First-principles data

- lutetium sesquioxide (Cmcm, #63): WC calculated VBM–CBM gap 2.31 eV; vs experimental value: Lu2O3 (Ia-3): band gap 5.79 eV (optical spectra)
- Rb4SnPb3Br12 (I4/m, #87): r2SCAN E_form -1.53 eV per atom
- C10H2I2O2S2 (C2/c): LDA mh* (harmonic average over directions) 1.814 m₀
- Mg3SnSi2O8 (C2/m, #12), biaxially strained by +2% in the (100) plane: SevenNet-0 (machine-learned potential) volume per atom 12.8 Å^3/atom
- Ta4RhSn (I422, #97): HSE06 volume per atom 18.1 Å^3/atom
- hafnium(IV) oxide (Pbcn, #60), -1.5% [001] uniaxial strain: MS-PBEl (remark: doubtful) mh* (harmonic average over directions) 2.743 m₀
- Ni2CuSn4 (R-3m, #166), +2% (0001) biaxial strain, out-of-plane dimension fixed: PET-OMAD-S (machine-learned potential) total energy per atom referenced to zero strain 8.907 meV per atom, average in-plane normal stress (+ tensile, − compressive) 3.704 GPa
- Sb2S7 (P-1), -3% biaxial strain in the (001) plane: r2SCAN+D3(BJ) largest Sb–ligand distance in the first coordination shell 2.577 Å
- Cr4Al (I4/m, #87): HSEsol+SOC volume per atom 11.4 Å^3/atom
- FeCo4Pd (P6/mmm): PBEsol volume per atom 11.4 Å^3/atom
- Ag5Au2 (I4/mmm, #139), +2% (100) biaxial strain, out-of-plane dimension fixed: HISS (remark: doubtful: the k-mesh, or the interpolation on it, may be too coarse) electronic DOS in a window of about ±0.2 eV centered on the Fermi energy 0.186 states/eV per atom
- La2FeRhO6 (R-3, #148): PBEsol electron effective mass 0.76 m₀
- D03 triiron silicide, +1.2% [001] uniaxial strain: HSE06 electronic DOS in a window of about ±0.2 eV centered on the Fermi energy 0.499 states/eV per atom, spin polarization near the Fermi level -52.87 %, highest spin moment of any atom 2.885 μ_B; vs experimental value: unstrained Fe3Si (DO3 ordered, Fm-3m): ordered moment 1.35 μB (for Fe, polarized neutron diffraction)
- ZnIn2GeAs4 (I-42m, #121): r2SCAN (remark: doubtful: differences from other cells or methods may come from unequal k-meshes, smearings or other settings) B0 64 GPa
- Sr2SnS3 (C2/c, #15): PBEsol B0 51 GPa
- ordered PuAs0.75P0.25 (Pm-3m, #221), biaxially strained by +1.5% in the (001) plane: AM05 calculated VBM–CBM gap 0.00 eV
- Li5Al2 (C2/c): r2SCAN mass density 1.246 g cm⁻³, average nearest-neighbor distance ⟨dNN⟩ 2.731 Å, lattice parameter a 12.61 Å, unit-cell edge length b 5.144 Å, unit-cell edge length c 7.297 Å, lattice parameter β (conventional cell) 92.34 deg
- PtTi (R-3m, #166): r2SCAN volume per atom 15.8 Å^3/atom; vs experimental value: PtTi (Pm-3m): volume 16.26 Å³/atom (diffraction)
- SrSc2FeO6 (R-3, #148): LDA (remark: doubtful: it includes the strain energy of another functional's geometry) E_form -3.04 eV per atom
- RuPd3Ir2Si3 (Amm2, #38), using the RuPd3Ni2Si3 cell parameters: LAK calculated VBM–CBM gap 0.00 eV
- B1 lithium hydride: AM05 B0 37 GPa; vs experimental value: bulk modulus 33.8 GPa (polycrystal, 298 K, isothermal, 6Li isotope, Murnaghan fit, static compression)
- RuPtPdCu (F-43m, #216): PBEsol magnetic moment per atom 0.48 μB per atom
- Eu2CN2Cl2 (C2/m): HSE06 (remark: doubtful: it includes the strain energy of another functional's geometry) E_form -1.64 eV per atom
- MgGaAlSe2TeS (P1, #1), P1 chemical order, 50% hetero-pairs: r2SCAN energy per atom referenced to the P1-ordered phase with 100% unlike pairs 8.467 meV per atom